Calculated properties

r2SCAN run on SrRhNiBiSb (space group P4/nmm), +6.75% shear strain between [100] and [001] finished: average DOS within approximately ±0.2 eV of the Fermi level = 0.627 states/eV per atom, τ = 2.164 GPa
r2SCAN run on chalcopyrite copper gallium sulfide, -3% [110] uniaxial strain, lateral dimensions fixed finished: directionally averaged hole effective mass (harmonic mean) = 0.483 m₀, axial stress under uniaxial loading (tensile positive) = -4.663 GPa; vs experiment: unstrained CuGaS2 (I-42d): hole mass = 0.69 m_e (single crystal, Hall-effect analysis)
PET-MAD-S 1.6 (machine-learned potential) run on trigonal PbZnS₂ (space group P3m1, #156) finished: V/N = 26.3 A^3/atom
PET-MAD-S 1.6+D3(BJ) (machine-learned potential) run on KNaLiAu3P2 (space group R3m) finished: E_f = -0.48 eV/atom
HSE06+D3(BJ) run on monoclinic C₁₀F₈ (space group P2₁/c, #14), at 1 GPa finished: theoretical smallest direct gap = 4.031 eV
r2SCAN run on monoclinic MnTa₂Se₄ (space group C2/m, #12) finished: net magnetization = 0.67 μ_B/atom
PET-OMAD-S (machine-learned potential) run on triclinic ZnGa₃AsTe₄ (space group P1, #1) finished: V/N = 27.9 A^3/atom
MS0 run on orthorhombic CoNi₃Al₂ (space group Pmmm, #47), uud state finished: max. atomic spin moment ms = 1.788 Bohr magnetons
WC run on trigonal NaCaLuF₆ (space group P3, #143) finished: E_f = -3.91 eV/atom
PET-OMAD-S (machine-learned potential) run on orthorhombic HfSnO₄ (space group Pmn2₁, #31), [001] axis strained uniaxially by +2% finished: V/N = 12.3 A^3/atom
r2SCAN-L run on tetragonal NbRh₆Ga (space group P4/mmm, #123) finished: theoretical electronic band gap = 0.00 eV
LDA run on tetragonal CaHgZnSi₂ (space group I-4m2, #119) finished: E_f = -0.25 eV/atom
HSE06 run on tetragonal NpCuPO (space group P4/nmm, #129) finished: max. atomic spin moment ms = 3.069 Bohr magnetons
HSE06 run on rhombohedral MgCdSSe (space group R3m, #160), [0001] axis strained uniaxially by -1.5% finished: theoretical electronic band gap = 2.24 eV
r2SCAN run on BeMg2SeTe2 (space group Imm2), -1.2% biaxial strain in the (010) plane finished: threshold energy for strong absorption (10 per micrometer) = 4.077 eV, optical reflectivity at a wavelength of 589 nm = 18.85 %, n at 589 nm = 2.535, optical constant k at λ = 589 nm = 0.001, n at 193 nm = 2.020, optical constant k at λ = 193 nm = 2.427
PBEsol run on Fe5RhPd2 (space group I4/mmm) finished: calculated density = 9.692 g/cm^3, nearest-neighbor distance averaged over all atoms = 2.601 angstrom, cell length a = 5.334 angstrom, unit cell dimension c = 7.166 angstrom, average nearest-neighbor distance at the 12-coordinate Pd site = 2.623 angstrom